With PBE+D3(BJ), we obtain for demicheleite-(Br) (BiSBr) [Pnma] (uniaxial strain ε = +1.2% along [001]) a theoretical band gap of 1.91 eV. Measurements on unstrained BiSBr (Pnma) find a band gap of 1.95 eV (experimental value quoted from Springer Materials).
With LDA (VWN), we obtain for SnSeTe [P63mc] (at 1.5 GPa) a theoretical band gap of 0.00 eV.
With TPSS, we obtain for GaAlNP [Pmm2] (uniaxial strain ε = -0.5% along [100]) a theoretical band gap of 0.00 eV.
Calculations on AuAgPb<sub>3</sub> [C2] (uniaxial strain ε = -1.5% along [001]) with DFT (LDA) yield a theoretical band gap of 0.00 eV.